Formula  Symmetry  System  Method  Result  expt.
magnesium cadmium sulfide Mg₄CdS₅  I4̄m2  (100) face, 8.1 Å thick film  GGA-PBEsol  computed min. direct gap 2.634 eV  -
palladium selenide Pd₄Se  P4̄2₁c  (001) face, 8.5 Å thick film  GGA-PBEsol  N(E) within ~0.2 eV of EF 0.734 states/eV per atom  -
fluorite-type CoSi₂(111)  Fm3̄m  12.3 Å thick film  GGA-PBE  N(E) within ~0.2 eV of EF 0.522 states/eV per atom  -
tin oxide SnO₂  P3₂21  (0001) face, 12.5 Å thick film  GGA-PBE  computed VBM–CBM gap 1.65 eV  bulk SnO2 (rutile, P42/mnm): band gap 3.7 eV (0 K)
cesium gold copper oxide Cs₂AuCuO₂  C2/m  (010) face, 11.6 Å thick film  r²SCAN  IP 2.29 eV  -
titanium oxide TiO₂  P6₂22  (112̄0) face, 12.4 Å thick film  GGA-PBEsol  electron affinity (EA) 4.09 eV  TiO2 (rutile, P42/mnm): electron affinity 4 eV
RuCuAl4  P4/nmm  Pt substituting for Ru, 1 in 4  r²SCAN  N(E) within ~0.4 eV of EF 0.388 states/eV per atom  -
SSb₄Se₂Te₃  -  neutral Te-on-Se antisite defect (Te_Se) (6-fold site) in a sheet, supercell size: 20 atoms, reference: pure elements  PET-OMat-S+D3(BJ) (machine-learned potential)  formation energy 0.37 eV  -
zirconium selenide ZrSe₂  -  ultrathin sheet  GGA-PBE  electron band mass 0.37 mₑ  -
indium selenide InSe  R3m  ultrathin sheet, 1L nanosheet  rSCAN  electron affinity (EA) 4.28 eV  InSe (layered, R3m): electron affinity 4.45 eV (few layers)
intermetallic PtInGa  F4̄3m  In-site Zn (Zn_In), site fraction 1/8  GGA-PBEsol  substitution energy 0.20 eV  -
SSeTi  P3m1  Se-site Br (Br_Se) (site 3 of 3), site fraction 1/12  PBE+D3(BJ)  substitution energy -0.49 eV  -